Calculated properties

## tetragonal YZrPd6 (space group P4/mmm, No. 123), B_{i}
r2SCAN results
interstitial boron binding energy: 0.81 eV
relaxation volume of one B interstitial: 7.8 Å3
net spin moment change of the simulation cell after inserting one boron atom: 0.00 Bohr magnetons

## hexagonal InTaSe2 (space group P-6m2, No. 187)
r2SCAN results
mass per unit volume: 7.89 g/cm³
E_hull (compound itself excluded from the hull): -13 meV atom⁻¹
cohesive energy: 4.60 eV/atom
electronic density of states at the Fermi level N(EF): 0.39 per eV per atom

## Zr2MoPd (space group Fm-3m)
r2SCAN results
volume per atom: 18.3 A^3/atom

## orthorhombic Ba3Cu4Sb4 (space group Immm, No. 71)
r2SCAN results
volume per atom: 25.7 A^3/atom

## orthorhombic SrB4O7 (space group Pmn21, No. 31)
HSE06 results
calculated bandgap: 9.18 eV
observed: optical gap = 10.33 eV (orthorhombic Pmn21, optical absorption edge)

## triclinic La2Si3 (space group P-1, No. 2)
r2SCAN results
heat of formation: -0.71 eV/atom

## monoclinic PdSO4 (space group C2/c, No. 15)
r2SCAN results
r2SCAN high-frequency relative permittivity: 3.86

## ScMn6Ga2Ge4 (space group P-6m2), (10-10) surface
r2SCAN results
specific surface energy: 1.26 J/m²